Simulation summary

Compound	Space group	Case	Theory	Remark	Highest phonon wavenumber at q = 0 (without LO–TO splitting) [1/cm]	measured
MoTa5	C2/m, #12	-	PET-OMat-S (machine-learned potential)	without LO-TO splitting	190	-
PbSnSSe	R-3m	-2% biaxial strain in the (0001) plane	r²SCAN	without LO-TO splitting	231	-
B19′ TiNi	-	+2% uniaxial strain along [100]	GGA-PBEsol	without LO-TO splitting	261	-
LuHAt2	P63/mmc	at 2 GPa	r2SCAN+D3(BJ)	without LO-TO splitting	883	-
ordered Sc0.5In0.5N	R3m, #160	+1.5% uniaxial strain along [0001]	GGA-PBEsol	without LO-TO splitting	578	-
C7Ge4Si	P3m1	-	GFN1-xTB (tight binding)	without LO-TO splitting	1191	-
zinc-blende ZnO	-	-1.2% uniaxial strain along [001]	PBEsol0	without LO-TO splitting	412	ZnO (P63mc): highest zone-centre phonon = 552 cm⁻¹ (the silent B1 mode, at 10 K, by inelastic neutron scattering, on a single crystal)
Sn3AgAu4	Pmm2, #25	-1% uniaxial strain along [001]	PET-OMat-S (machine-learned potential)	without LO-TO splitting	165	-
CoLu6O12	R-3, #148	-	GGA-PBEsol	without LO-TO splitting	604	-
HfZrSe2Te2	C2/m	-0.8% biaxial strain in the (100) plane	rVV10	without LO-TO splitting	217	-
Sn2MoHfS8	C2/m, #12	at 1 GPa	r²SCAN	without LO-TO splitting	343	-
NbMo2Se2Te4	P3m1	-1.5% biaxial strain in the (0001) plane	rVV10	without LO-TO splitting	280	-
GeBi2SeTe3	R3m, #160	+3.6% biaxial strain in the (11-20) plane, other dimensions held	rVV10	without LO-TO splitting	160	-
Zn2Ag4CaSr5	C2/m, #12	-	r²SCAN	without LO-TO splitting	154	-
TaVMoRu	P4mm	+1% biaxial strain in the (100) plane	HSE	without LO-TO splitting	327	-
Ga2MgSi2	I4/mmm, #139	-	GGA-PBEsol	without LO-TO splitting	278	-
HfTiCu	I4mm	+3% uniaxial strain along [100]	GGA-PBEsol	without LO-TO splitting	243	-
Ti2Au3	C2/m	-	HSE	doubtful; without LO-TO splitting	230	-
ZnKRbO2	I4mm, #107	-	DFT-LDA	without LO-TO splitting	773	-
SrMgF2	R-3m, #166	-	HSE	without LO-TO splitting	300	-
Fe2CaSi2	I4/mmm, #139	-2% uniaxial strain along [100]	PET-OMat-S (machine-learned potential)	without LO-TO splitting	401	-
Mn2Sr2OTe2F2	I4/mmm, #139	-0.5% uniaxial strain along [110]	CHGNet 0.3.0 (machine-learned potential)	without LO-TO splitting	318	-
InGaPBi	P3m1, #156	-	AM05	without LO-TO splitting	317	-
GeSi5C5Sn	P3m1, #156	+0.8% biaxial strain in the (0001) plane	GGA-PBEsol	without LO-TO splitting	861	-
Au2ReTi3	P4/mmm, #123	-	HISS	without LO-TO splitting	338	-
CuAg2Pt3	P-3m1, #164	-	EAM (force field)	without LO-TO splitting	234	-
Al2Ga2ScN5	R3m, #160	+0.5% biaxial strain in the (0001) plane	PET-OMat-S (machine-learned potential)	without LO-TO splitting	754	-
ordered Sn0.5Ge0.5O2	Pmmm, #47	+4.5% uniaxial strain along [100]	DFT-LDA	without LO-TO splitting	841	-
RuTi2Hf2	R-3m, #166	on the lattice of Ti2Nb2Ru	HSE	without LO-TO splitting	351	-
HfZr3Pd2	P4mm	at 8 GPa	HSE	without LO-TO splitting	251	-
L12 TiPt3	Pm-3m	at 4 GPa	HISS+SOC	without LO-TO splitting	186	-
GeSbSe3	R-3, #148	-	optPBE-vdW	without LO-TO splitting	300	-